Simulation summary

TaCo5 (P-62m) by DFT (PBEsol) -> volume per atom 11 A^3/atom
TiTa₄Fe₅ (P4/mmm), biaxial ε∥ = -1.2%, (001) plane by DFT (r2SCAN) -> net magnetic moment μ 0.4 μB/atom
ScTi3Bi2P2 (P3m1), P3m1 order with 26% unlike pairs by DFT (r2SCAN) (remark: doubtful: a label or description may not fit the structure that was computed) -> formation energy from the elements -0.9 eV per atom
La₂Co₂Ge (R3̄m) by hybrid DFT (HSE06) -> volume per atom 26 A^3/atom
CaLa₂Ag₆ (P6/mmm), -1.6% uniaxial strain parallel to [112̄0] by r²SCAN+SOC -> calculated bandgap energy 0.0 eV
Ba₃SrRh₂O₉ (P3̄m1), P = 6 GPa by DFT (r2SCAN) -> lattice parameter a 5.687 angstrom, c-axis lattice parameter 7.862 angstrom, ρ_calc 6.404 g/cc, mean nearest-neighbor separation 2.117 angstrom, distance from barium to the closest atom in its first coordination shell 2.452 angstrom, largest Ba–ligand distance in the first coordination shell 2.845 angstrom
nickel monosilicide (NiSi) (Pmmn) by MACE-MPA-0 (machine-learned potential) (remark: doubtful: it relaxed to a cell whose proportions differ from the given one's by over 8%) -> volume per atom 12 A^3/atom; vs measured: NiSi (Pnma): volume = 12.10 Å³/atom (diffraction)
Cd₂Zn₂SSe₃ (P3m1) by DFT (PBEsol) -> B0 60 GPa
MnHfSb₂ (P3̄m1) by hybrid DFT (HSE06) -> net magnetic moment μ 1.2 μB/atom
Ca₄Zr₃O₁₀ (I4/mmm) by hybrid DFT (HSE06) -> calculated bandgap energy 4.7 eV
Pt2NiCo3 (C2/m) by DFT (r2SCAN) -> longitudinal acoustic velocity (polycrystalline average) 4.817 km/s, polycrystalline transverse sound velocity 2.443 km/s, Debye temperature derived from elastic moduli 351.1 K
MnPdNi₄ (F4̄3m), spin-parallel state by DFT (PBEsol) (remark: doubtful) -> spin polarisation near the Fermi level -28.14 %
ScGaAl2As4 (C2/m) by DFT (r2SCAN) -> average of the 6 shortest interatomic distances from the As site 2.675 angstrom
Ca₃YPt₄ (I4/mmm), -1.5% uniaxial strain parallel to [001] by DFT (r2SCAN) -> lattice parameter a 4.933 angstrom, c-axis lattice parameter 13.67 angstrom, ρ_calc 9.877 g/cc, mean nearest-neighbor separation 2.978 angstrom, distance from calcium to the closest atom in its first coordination shell 2.966 angstrom, largest Ca–ligand distance in the first coordination shell 3.489 angstrom
In3AlAs2Sb2 (P-4m2), +1.2% uniaxial strain along [100] by DFT (PBEsol) -> E_strain 0.625 meV atom⁻¹, uniaxial stress (tension positive) 0.732 GPa
Ti2Co3Cu (R-3m) by PET-OMat-S (machine-learned potential) -> lowest zone-centre optic mode frequency (negative when imaginary) 11.54 cm⁻¹
wurtzite-kesterite Ag₂ZnSiS₄, uniaxial ε_[001] = +1.5%, ε⊥ = 0 by DFT (r2SCAN) -> harmonic mean of the directional hole effective masses 0.937 m_0, E_strain 1.271 meV atom⁻¹, uniaxial stress (tension positive) 1.397 GPa
PbTi₂GeO₆ (Fm3̄m), P = 8 GPa by DFT (r2SCAN) (remark: doubtful) -> electron band mass 0.66 m_0
SnSi₅Ge₆ (C222) by LAK (remark: doubtful: it includes the strain energy of another functional's geometry) -> formation energy from the elements 0.1 eV per atom
TiCoIrAl (P4₂22) by r²SCAN+rVV10 -> electronic density of states near the Fermi level (within about 0.4 eV) 0.305 states/eV per atom, spin polarisation near the Fermi level 74.70 %, highest spin moment of any atom 1.338 μ_B
hcp elemental iron by PBEsol+DMFT -> largest persistent d-electron local moment in the paramagnet 0.316 μ_B, largest equal-time local magnetic moment of any d shell 1.855 μ_B, quasiparticle mass renormalisation 1.537
RhCo6Al (P-6m2) by DFT (PBEsol) -> net magnetic moment μ 1.2 μB/atom
Sr3Mn2O5 (Immm) by DFT (r2SCAN) -> formation energy from the elements -2.6 eV per atom
Sr₄MgO₅ (I4/m) by rigid-ion Morse (force field) -> lowest zone-centre optic mode frequency (negative when imaginary) -199.7 cm⁻¹